According to DFT (PBEsol), tetragonal ordered Sr0.5Ca0.5ZrO3 (P4/mmm) (on the lattice of SrCaTi2O6) has a mean electron effective mass of 0.43 electron masses. According to HSE06+D3(BJ)-ATM, monoclinic ordered Rb0.5Na0.5BiF4 (P2/m) has a calculated band gap of 6.0 eV. According to PET-OMAD-S (machine-learned potential), tetragonal Hf2CuZnSi4 (P-4m2) has an elastic constant C44 of 103.8 GPa. At the DFT (PBE) level, orthorhombic Ba2Ni5Ga4 (Cmce) shows a volume of 18 Å³ per atom. According to rSCAN, Ba2SnTiO6 (P4/mmm) (started as Pmmm) has an energy relative to the P4/mmm structure of 0.00 meV/atom. At the DFT (PBEsol) level, NaN3 (C2/m) (at 4.5 GPa) shows a longest distance from Na to its first shell of neighbours of 2.411 Å and a change in volume of -16.14 %. At the MACE-MPA-0 (machine-learned potential) level, ZrSi4C4Sn (Imm2) (remark: without LO-TO splitting) shows a highest zone-center phonon frequency of 752 cm⁻¹. According to r2SCAN+D3(BJ), monoclinic SnSSe (P21/m) has a lattice constant a of 6.115 Å, a lattice constant b of 3.745 Å, a lattice constant c of 6.474 Å, a density of 5.147 g/cm³, a mean distance to the nearest neighbour of 2.616 Å and a β of the conventional cell of 90.61 °. According to PET-MAD-S 1.6 (machine-learned potential), orthorhombic Nb3W3Al2 (Pmm2) has a volume of 16 Å³ per atom. At the GFN1-xTB (tight binding) level, rhombohedral BP (R-3m) shows a volume of 12 Å³ per atom. In the lab, BP (F-43m) shows a volume of 11.77 Å³/atom (diffraction). At the DFT (PBEsol) level, cubic TiPdSn (F-43m) (on the lattice of HfPdSn) shows a mean distance to the nearest neighbour of 2.718 Å and a mean distance from the Ti site to its 4 nearest neighbours of 2.718 Å. According to DFT-LDA, orthorhombic ordered Mg0.25Cd0.5Zn0.25Se (Amm2) (-3.6% uniaxial strain along [100]) has a calculated band gap of 0.7 eV. According to PET-OMat-S (machine-learned potential), tetragonal PdNi6Al (P4/mmm) has a formation energy of -0.2 eV per atom. According to DFT (PBEsol), rhombohedral Hf3Si3N8 (R3) (on the lattice of Hf3Ge3N8) has a lowest optical phonon at the zone centre (negative if imaginary) of 86.75 cm⁻¹, a mean electronic relative permittivity of 6.476, a long-wavelength refractive index (mean over directions) of 2.545 and a birefringence (extraordinary less ordinary index) of -0.131. At the DFT (PBE) level, orthorhombic Ti2HfVSi8 (C222) shows a volume of 14 Å³ per atom. At the PET-OMat-S (machine-learned potential) level, FeTeSe (Pmn21) shows a shear modulus (Hill average) of 74.44 GPa and a Young's modulus (Hill average) of 183.6 GPa.